Simulation summary

r2SCAN meta-GGA run on ZnCrSe₂ (space group P3m1, #156) finished: volume = 21.4 Å³ per atom
r2SCAN meta-GGA run on SrCa₂SnS₄ (space group Pmn2₁, #31) finished: volume = 25.0 Å³ per atom
r2SCAN meta-GGA run on NaSiB₃ (space group R-3m, #166) finished: volume = 11.8 Å³ per atom
r2SCAN+rVV10 run on MnSbS₂Br (space group C2/m, #12) finished: volume = 22.8 Å³ per atom; vs experiment: volume = 23.38 Å³/atom (diffraction)
r2SCAN+rVV10 run on CsSi2O3N (space group Imma) finished: volume = 15.8 Å³ per atom
r2SCAN+U run on pyrochlore lead titanium oxide finished: volume = 13.5 Å³ per atom; vs experiment: PbTiO3 (P4mm): volume = 12.68 Å³/atom (298 K, diffraction)
r2SCAN meta-GGA run on sodium niobium oxide (NaNbO₃) (space group Fd-3m, #227) finished: volume = 14.1 Å³ per atom; vs experiment: NaNbO3 (Pbcm): volume = 11.92 Å³/atom (diffraction)
DFT (PBE) run on Ta₅B₃ (space group I4/mcm, #140) finished: volume = 13.3 Å³ per atom
r2SCAN+rVV10 run on Cs2NaAcCl6 (space group Fm-3m) finished: volume = 33.8 Å³ per atom
HSEsol run on K2NaCu3P2 (space group R3m) finished: volume = 21.1 Å³ per atom
r2SCAN+U run on NiMnIn2O6 (space group P21/c) finished: volume = 10.4 Å³ per atom
r2SCAN+U run on MgMnCl₄ (space group P2/c, #13) finished: volume = 23.8 Å³ per atom
r2SCAN meta-GGA run on Li2BeIrO4 (space group P4/nmm) finished: volume = 10.9 Å³ per atom
r2SCAN+U run on MnPd2F6 (space group Cmmm) finished: volume = 13.7 Å³ per atom
r2SCAN+U run on Cs₂ScCrF₆ (space group Fm-3m, #225) finished: volume = 17.6 Å³ per atom
r2SCAN meta-GGA run on LuNi2Si (space group Cmcm) finished: volume = 14.5 Å³ per atom
r2SCAN meta-GGA run on K₂BeS₂ (space group Ibam, #72) finished: volume = 23.5 Å³ per atom
DFT (PBE) run on ZrWSi (space group I4/mmm, #139) finished: volume = 17.4 Å³ per atom
r2SCAN meta-GGA run on MgVS₂ (space group R-3m, #166) finished: volume = 16.9 Å³ per atom
r2SCAN+U run on Cs₂NiAuO₄ (space group P-1, #2) finished: volume = 23.4 Å³ per atom
r2SCAN meta-GGA run on NdCrO3 (space group Pnma) finished: volume = 11.5 Å³ per atom; vs experiment: volume = 11.43 Å³/atom (diffraction)
DFT (PBE) run on Hg₂Ti₅O₁₂ (space group P-4, #81) finished: volume = 47.2 Å³ per atom
r2SCAN meta-GGA run on Rb₂NaOsO₆ (space group Imm2, #44) finished: volume = 15.4 Å³ per atom
r2SCAN+rVV10 run on TlAc₂CuSe₄ (space group Cmcm, #63) finished: volume = 30.5 Å³ per atom